Simulation summary

ScYCs2O4 (P-3m1) was studied in vdW-DF3-opt2, where its computed direct band gap equals 2.983 eV. Within rev-vdW-DF2, BrI (Cmcm) (-3% (001) biaxial strain) (remark: doubtful: it relaxed to a cell whose proportions differ from the given one's by over 8%) is found to have a reciprocal of the direction-averaged inverse hole effective mass of 1.896 m0, an energy difference ΔE with respect to the unstrained lattice of 3.802 meV/atom and a mean in-plane stress σ∥ (positive = tensile) of -0.518 GPa. sulphur dioxide (SO2) (Aea2) (at p = 1 GPa) was studied in r2SCAN+D3(BJ), where its volume per atom equals 16 Å³ per atom. In the lab, SO2 (Aea2) at ambient pressure shows a volume of 18.45 Å³/atom (143 K, diffraction). Ga2Cu4NbSc (P4/mmm) was studied in MACE-MPA-0 (machine-learned potential), where its lowest zone-centre optic mode frequency (negative when imaginary) equals 10.33 cm-1. Within HSE06, tetragonal molybdenum monoboride (uniaxial strain ε = -3% along [001]) is found to have a volume per atom of 10 Å³ per atom. When unstrained MoB (I41/amd) is measured, the volume is 10.23 Å³/atom (diffraction). CuPdSc2 (Fm-3m) was studied in vdW-DF3-opt1, where its volume per atom equals 17 Å³ per atom. Zr5Ni2Au (P-4m2) was studied in SevenNet-0 (machine-learned potential), where its c44 equals 12.07 GPa, its Poisson's ratio from the Hill-averaged bulk and shear moduli equals 0.404, its longitudinal wave velocity of the polycrystalline aggregate equals 4.070 km/s, its isotropic aggregate VS equals 1.634 km/s and its elastic-constant Debye temperature TD equals 207.5 K. Within r2SCAN, Ti3NbO8 (Cmmm) is found to have a volume per atom of 9 Å³ per atom. Within PBEsol, ZnCd2Se2Te (P3m1) is found to have a reciprocal of the direction-averaged inverse hole effective mass of 0.153 m0, a polycrystalline shear modulus in the Voigt-Reuss-Hill approximation of 18.05 GPa, an isotropic Young's modulus in the Voigt–Reuss–Hill (VRH) scheme of 48.52 GPa, a c11 of 80.69 GPa and a c12 of 39.17 GPa. Sn2CdO2I2 (C2/m) was studied in vdW-DF3-opt2, where its volume per atom equals 25 Å³ per atom. Within PBEsol, LiIr4Ca2Si3 (P-4m2) is found to have an enthalpy of formation of -0.8 eV atom⁻¹. GaIrTiMg (F-43m) was studied in PBEsol, where its reciprocal of the direction-averaged inverse hole effective mass equals 0.708 m0. Within r2SCAN, MgCu2TiSe4 (I-4) (on the lattice of MgCu2TiS4) (remark: doubtful) is found to have a reciprocal of the direction-averaged inverse hole effective mass of 1.436 m0. Within PBEsol, AgInSiSe4 (I-4) (remark: doubtful) is found to have a low-frequency dielectric constant of 12. Within PBEsol+SOC, PbSnOs (Ima2) is found to have a DOS within ~0.2 eV of EF of 0.792 states/eV per atom. V2LuLaO8 (I-4m2) (-0.8% (100) biaxial strain) was studied in PBEsol, where its volume per atom equals 14 Å³ per atom. Rh3NiGa2 (P-3m1) (-3% uniaxial strain along [1-100]) was studied in PBEsol, where its DOS within ~0.2 eV of EF equals 0.886 states/eV per atom, its spin polarization P close to the Fermi level equals -24.30 %, its maximum spin magnetic moment on a single atom equals 0.499 μ_B, its energy difference ΔE with respect to the unstrained lattice equals 7.897 meV/atom and its longitudinal stress in uniaxial tension (+) or compression (−) equals -6.925 GPa. orthorhombic barium disilicide (+0.75% (010) biaxial strain) was studied in r2SCAN, where its d_max from Si to its first coordination shell equals 2.414 angstrom and its (010) out-of-plane strain equals -0.500 %. SnCdPb2Te4 (F222) was studied in PET-OMat-S (machine-learned potential), where its energy difference ΔE with respect to the I4/mmm ordered configuration equals -6.435 meV/atom. ZnAsP (C2) was studied in BEEF-vdW (remark: doubtful: it includes the strain energy of another functional's geometry), where its enthalpy of formation equals 0.1 eV atom⁻¹. Within HSE06, Au4YLa3Si4 (C2/m) is found to have an enthalpy of formation of -0.9 eV atom⁻¹. Within PBEsol+D3(BJ), Mg6SnAl (P4/mmm) is found to have a DOS within ~0.2 eV of EF of 0.423 states/eV per atom. Within SCAN, Pd2Au2Al (I4/mmm) (remark: doubtful: it includes the strain energy of another functional's geometry) is found to have an enthalpy of formation of -0.6 eV atom⁻¹. Within r2SCAN, Sn2CuAuPd4 (Pmmm) (-4.5% (001) biaxial strain) is found to have a lowest zone-centre optic mode frequency (negative when imaginary) of 46.35 cm-1. Within LAK, Ga3Sr4Ge (Pmm2) is found to have a DOS within ~0.2 eV of EF of 0.672 states/eV per atom. C8H12N4 (P-1) (at p = 0.5 GPa) was studied in r2SCAN+D3(BJ), where its lattice constant a equals 5.175 angstrom, its lattice parameter b equals 5.971 angstrom, its unit-cell parameter c equals 7.285 angstrom, its mass density equals 1.281 g/cm^3, its average distance from each atom to its closest neighbor equals 1.142 angstrom and its smallest first-neighbour distance of carbon equals 1.087 angstrom. Measurements on C8H12N4 (P-1) find a = 5.422, b = 6.157, c = 7.628 Å (183 K, X-ray diffraction, on the paper's own axes). AuLaZn2Te4 (P2/m) (at p = 3 GPa) was studied in r2SCAN (remark: doubtful: the cell's symmetry or starting geometry may have kept it from a lower structure), where its d_max from Zn to its first coordination shell equals 2.875 angstrom and its relative volume variation equals -6.198 %. cubic Laves phase Ni2Hf was studied in r2SCAN, where its volume per atom equals 13 Å³ per atom. Measurements on Ni2Hf (Fd-3m) find a volume of 13.72 Å³/atom (diffraction). Within PBEsol, NbTaAl2O8 (Cm) (-3% (100) biaxial strain) is found to have a volume per atom of 11 Å³ per atom. Ni2Ir4W5Mo (Cm) (+2.4% (001) biaxial strain) was studied in HSE06, where its computed E_gap equals 0.0 eV. Pb2Cd2SSe3 (P3m1) was studied in PET-OMAD-S (machine-learned potential) (remark: without LO-TO splitting), where its highest Γ-point phonon frequency equals 217 cm-1. Within PET-MAD-S 1.6 (machine-learned potential), Si8Ge3C3Sn2 (Pm) (at p = 4.5 GPa) is found to have a volume per atom of 17 Å³ per atom.